r2SCAN meta-GGA run on CmW₄C₄ (space group I4/m) finished: cell volume per atom = 12.7 Å³/atom
DFT (PBE) run on MnSiB (space group Pmn2₁), treated as non-magnetic finished: cell volume per atom = 10.5 Å³/atom
DFT (PBE) run on beta-Pb₃P₂O₈ finished: cell volume per atom = 14.2 Å³/atom; vs lab value: Pb3P2O8 (C2/c): volume 13.72 Å³/atom (diffraction)
DFT (PBE) run on WMgO₄ (space group F4̄3m) finished: cell volume per atom = 26.8 Å³/atom; vs lab value: WMgO4 (P2/c): volume 10.98 Å³/atom (diffraction)
r2SCAN meta-GGA run on CoNaSi₂O₆ (space group Pbca) finished: cell volume per atom = 9.9 Å³/atom
r2SCAN meta-GGA run on MgPt2In (space group I4/mmm) finished: cell volume per atom = 16.5 Å³/atom
r²SCANh run on CuY₃GeS₇ (space group P6₃) finished: cell volume per atom = 20.4 Å³/atom
DFT (PBEsol) run on YCa₂AgSe₄ (space group I4/mmm) finished: cell volume per atom = 24.2 Å³/atom